GGA-PBE predicts that GeO8Si3 (P-4m2) (at 6 gigapascals) has a volume per atom of 17.5 Å^3/atom. GGA-PBEsol predicts that NiCu3 (Cmmm) (+1.2% biaxial strain in the (100) plane) has a volume per atom of 11.2 Å^3/atom. GGA-PBEsol gives Ge2SnTe3 (P-3m1) a volume per atom of 27.4 Å^3/atom. PET-OMat-S (machine-learned potential) predicts that zinc-blende beryllia (biaxial ε∥ = -0.8%, (111) plane) has a volume per atom of 7.0 Å^3/atom. In the lab, unstrained BeO (P63mc) shows a volume of 6.90 Å³/atom (diffraction). SevenNet-0 (machine-learned potential) predicts that barium strontium hafnium oxide (BaSrHf2O6) (P4/mmm) (-2% uniaxial deformation along [010]) has a volume per atom of 14.4 Å^3/atom. PET-OMAD-S (machine-learned potential) predicts that Ni6Al7In2 intermetallic (R3) (-2.4% uniaxial deformation along [1-100]) has a volume per atom of 14.2 Å^3/atom. r²SCAN predicts that Li3Ag3Sn2 intermetallic (Pmm2) (biaxial ε∥ = -2%, (001) plane) has a volume per atom of 17.6 Å^3/atom. DFT-LDA predicts that VPBr (P-6m2) has a volume per atom of 17.0 Å^3/atom. PET-OMat-S (machine-learned potential) predicts that tantalum niobium carbide (Ta8Nb2C5) (C2/m) (+1.5% uniaxial deformation along [100]) has a volume per atom of 14.1 Å^3/atom. PET-OMat-S (machine-learned potential) gives calcium iron tantalum oxide (Ca2FeTaO6) (P4/mmm) a volume per atom of 12.6 Å^3/atom. PET-OMat-S+D3(BJ) (machine-learned potential) gives As3In5Sb2 (C2) a volume per atom of 31.0 Å^3/atom. DFT-LDA predicts that Mg2SSe (P3m1) has a volume per atom of 23.6 Å^3/atom. r2SCAN+rVV10 predicts that boron nitride (BN) (Fmm2) (at 4 gigapascals) has a volume per atom of 8.2 Å^3/atom. As measured, BN (F-43m) at ambient pressure has a volume of 5.91 Å³/atom (diffraction). r²SCAN gives GePd6Si2 (P-6) a volume per atom of 14.5 Å^3/atom. GGA-PBE gives LaAlNb2O8 (Cm) a volume per atom of 14.9 Å^3/atom. PET-OMat-S (machine-learned potential) gives gallium aluminum nitride (Ga3AlN4) (P3m1) (+2% uniaxial deformation along [0001]) a volume per atom of 11.6 Å^3/atom. GGA-PBE gives Li4SnSiP4 (Amm2) (at 3 GPa) a volume per atom of 17.5 Å^3/atom. GGA-PBE predicts that ScTaP2Cl2 (R-3m) has a volume per atom of 19.0 Å^3/atom. GGA-PBEsol gives yttrium indium scandium nitride (YInSc5N7) (Cm) a volume per atom of 11.8 Å^3/atom. PET-MAD-S 1.6 (machine-learned potential) predicts that Cd2Sn2SSe3 (R3m) has a volume per atom of 24.4 Å^3/atom. PET-OMAD-S (machine-learned potential) predicts that PdAuCu2Sn2 intermetallic (Cmcm) has a volume per atom of 17.0 Å^3/atom. GGA-PBEsol gives lanthanum scandate (LaScO3) (P2/m) a volume per atom of 13.7 Å^3/atom. Measurements on LaScO3 (Pnma) find a volume of 13.31 Å³/atom (diffraction). GGA-PBE gives hafnium vanadium nitride (HfVN2) (Ama2) a volume per atom of 10.3 Å^3/atom. GGA-PBEsol gives lead hafnium tin oxide (Pb2HfSnO6) (P4/mmm) a volume per atom of 13.7 Å^3/atom.